monoclinic F5InSn (space group P2/c) | r2SCAN meta-GGA | E_form -2.6 eV atom⁻¹
trigonal Mg3Nb6O11 (space group P-3m1) | r2SCAN meta-GGA | E_form -2.7 eV atom⁻¹
monoclinic GaRu3 (space group C2/m) | r2SCAN meta-GGA | E_form -0.1 eV atom⁻¹
trigonal Ba2GaLiO4 (space group P3_221) | r2SCAN meta-GGA | E_form -2.6 eV atom⁻¹
monoclinic S23Zn24 (space group Cm), nonmagnetic calculation | r2SCAN meta-GGA | E_form -0.9 eV atom⁻¹
hexagonal CaF6Hg2 (space group P-62m) | r2SCAN+rVV10 | E_form -2.5 eV atom⁻¹
tetragonal CoCuS4Zn2 (space group I-42m) | r2SCAN meta-GGA | E_form -0.6 eV atom⁻¹
tetragonal B5CRb (space group P4/m) | r2SCAN+rVV10 | E_form -0.1 eV atom⁻¹
rhombohedral CaCdO2 (space group R-3m) | r2SCAN meta-GGA | E_form -2.3 eV atom⁻¹
KNaTiGeO5 (space group P4/nmm) | r2SCAN meta-GGA | E_form -2.4 eV atom⁻¹
orthorhombic N14Re7Zr2 (space group C222_1) | r2SCAN meta-GGA | E_form -0.5 eV atom⁻¹
LiMgZnGaTe4 (space group I-4) | HSE06+D3 | E_form -0.7 eV atom⁻¹
monoclinic BeMnMoNb3Si2 (space group C2/m) | r2SCAN meta-GGA | E_form -0.5 eV atom⁻¹
trigonal In2Se (space group P-3m1) | r2SCAN+rVV10 | E_form -0.4 eV atom⁻¹
tetragonal BaO2 (space group I4/mmm) | r2SCAN+rVV10 | E_form -2.2 eV atom⁻¹ [measured: formation enthalpy = -634.2 kJ/mol (298 K, Kubaschewski thermochemical tables)]
triclinic AlO3Rb3 (space group P-1) | r2SCAN meta-GGA | E_form -2.1 eV atom⁻¹
trigonal Mo6O16Rb2Zn3 (space group P-3m1) | r2SCAN meta-GGA | E_form -2.0 eV atom⁻¹
tetragonal Ga2InSc2 (space group P4/mbm) | r2SCAN meta-GGA | E_form -0.6 eV atom⁻¹
AlO4P-31 (space group R-3) | HSE06 hybrid DFT | E_form -2.8 eV atom⁻¹ [measured: AlO4P (phase not stated): formation enthalpy = -1733.8 kJ/mol (single crystal, 298 K)]
trigonal BiLaMnO6 (space group P-31c) | r2SCAN meta-GGA | E_form -2.1 eV atom⁻¹
SrCuAs (space group P213) | r2SCAN meta-GGA | E_form -0.8 eV atom⁻¹
monoclinic AlCuS6Zn4 (space group C2) | HSE06 hybrid DFT | E_form -1.0 eV atom⁻¹
orthorhombic As2CdGe (space group Pmc2_1) | r2SCAN meta-GGA | E_form -0.1 eV atom⁻¹ [measured: As2CdGe (I-42d): formation enthalpy = -64.8 kJ/mol]
Bi2Sc3SbO12 (space group Cmmm) | r2SCAN+rVV10 | E_form -2.3 eV atom⁻¹
rhombohedral In3Mn3O12SbTi (space group R3) | r2SCAN+U | E_form -2.1 eV atom⁻¹
hexagonal ordered Mg0.25Zn0.75 (space group P6_3/mmc) | r2SCAN meta-GGA | E_form -0.1 eV atom⁻¹
tetragonal Al3CsGeIr4 (space group P4/nmm) | r2SCAN+rVV10 | E_form -0.8 eV atom⁻¹
monoclinic Bi2S3 (space group P2_1/c) | r2SCAN+rVV10 | E_form -0.4 eV atom⁻¹ [measured: Bi2S3 (Pnma): formation enthalpy = -143.1 kJ/mol (298 K, tabulated standard enthalpy of formation)]
RaCd30S31 (space group R-3) | r2SCANh | E_form -0.8 eV atom⁻¹
monoclinic O32RaSc16Zn7 (space group Cm) | r2SCANh | E_form -3.2 eV atom⁻¹
monoclinic CdMg11N4P4 (space group Cm) | r2SCAN meta-GGA | E_form -0.8 eV atom⁻¹
Zr5AgGa3 (space group P63/mcm) | r2SCAN meta-GGA | E_form -0.5 eV atom⁻¹